First-principles data

Formula	Space group	System	Theory	Remark	Result	lab value
Ti8C5	R-3m	-0.75% uniaxial strain along [0001]	GGA-PBE	-	DOS near E$_{F}$ (about ±0.4 eV) 0.508 states/eV per atom; energy difference ΔE with respect to the unstrained lattice 0.593 meV per atom; stress along the uniaxial loading direction (positive for tension) -2.062 GPa	-
FePdSi$_{4}$	R$\bar{3}$m	-2.25% biaxial strain in the (0001) plane	r²SCAN	-	cell volume per atom 13.8 Å3/atom	-
gamma′-Fe$_{4}$C	-	no spin	GGA-PBE	-	cell volume per atom 10.1 Å3/atom	-
Sr$_{3}$Ru$_{2}$SnO$_{9}$	Cmmm	-	GGA-PBE	-	unit cell dimension a 5.690 Å; b 17.05 Å; unit cell dimension c 4.019 Å; ρ 6.200 g/cm3; average nearest-neighbor distance 2.157 Å; d$_{min}$(Sn–first shell) 2.009 Å	-
PbSc$_{2}$HfO$_{6}$	P4/mmm	-	GGA-PBE	-	ρ 7.398 g/cm3; average nearest-neighbor distance 2.144 Å; unit cell dimension a 3.944 Å; unit cell dimension c 8.249 Å; average distance from the Pb site to its 4 nearest neighbors 2.789 Å	-
BaMg2P2	P-3m1	+2.25% biaxial strain in the (0001) plane, other dimensions held	WC	-	CBM effective mass 0.38 mₑ	-
BiCuSeO	P4/nmm	+1.6% uniaxial strain along [100], other dimensions held	GGA-PBE	doubtful: the gap is so narrow that the bands may be crossed or inverted	calculated direct band gap 0.150 eV	-
Cu2PbGeSe4	I-4	-	GGA-PBE	-	calculated bandgap 0.00 eV	-
ordered Mg$_{0.5}$Zn$_{0.5}$O	P3m1	+1.5% biaxial strain in the (0001) plane, other dimensions held	LDA+U	-	energy difference ΔE with respect to the unstrained lattice 4.234 meV per atom; mean in-plane normal stress in the tension-positive convention 4.811 GPa	-
BaNiS$_{2}$	P4/nmm	-2% uniaxial strain along [110]	vdW-DF2	-	energy difference ΔE with respect to the unstrained lattice 3.958 meV per atom; stress along the uniaxial loading direction (positive for tension) -2.608 GPa	-
L12 Co$_{3}$Pt	-	at 15 GPa	EAM (force field)	-	cell volume per atom 11.1 Å3/atom	-
PbAl$_{2}$S$_{4}$	Cccm	+2% biaxial strain in the (001) plane	LDA	-	directionally averaged hole effective mass (harmonic mean) 0.753 mₑ	-
wurtzite aluminium antimonide	-	-0.75% biaxial strain in the (0001) plane	GW (G0W0 from LDA)	-	calculated direct band gap 1.493 eV	unstrained AlSb (F-43m): smallest direct gap 2.22 eV (300 K, optical)
CSi5	Cmc21	-	GGA-PBE	-	enthalpy of formation 0.27 eV per atom	-
51R-carborundum	-	+2% biaxial strain in the (0001) plane	GGA-PBEsol	-	cell volume per atom 10.7 Å3/atom	unstrained SiC (51-layer polytype, R3m): volume 10.34 Å³/atom (diffraction)
ScNiSb	F$\bar{4}$3m	on the lattice of ScPtSb	GGA-PBEsol	-	calculated bandgap 0.23 eV	unstrained ScNiSb (F-43m): band gap 0.38 eV (Arrhenius fit of resistivity)
ordered Mg$_{0.5}$Zn$_{0.5}$Te	P3m1	+0.8% biaxial strain in the (0001) plane	GGA-PBEsol	-	calculated direct band gap 1.216 eV	-
Mg5HgSTe2Se3	Cm	+2.4% biaxial strain in the (100) plane	GGA-PBEsol	-	cell volume per atom 28.6 Å3/atom	-
FeCoNi	P3m1	+3% uniaxial strain along [0001]	GGA-PBE	-	magnetization M 1.59 μB per atom	unstrained Fe0.3333Co0.3333Ni0.3333 (alloy, Fm-3m): saturation moment per atom 1.7 μB (5 K, SQUID magnetometry)
ZrN	P63/mmc	+3% biaxial strain in the (0001) plane	revPBE	doubtful	average v$_{F}$ 4.489 10⁵ m/s	-
ordered Zr$_{0.25}$Ti$_{0.75}$N	Imma	-	GGA-PBE	-	enthalpy of formation -1.91 eV per atom	-
InGaSb2	P3m1	-2% biaxial strain in the (0001) plane	WC	-	cell volume per atom 31.2 Å3/atom	-
HfSnSSe$_{3}$	P3m1	-	PBE+D3(BJ)	-	enthalpy of formation -0.93 eV per atom	-
diamond cubic elemental silicon	Fd$\bar{3}$m	-	HSE	-	calculated direct band gap 3.347 eV	smallest direct gap 3.4 eV (298 K, at Γ)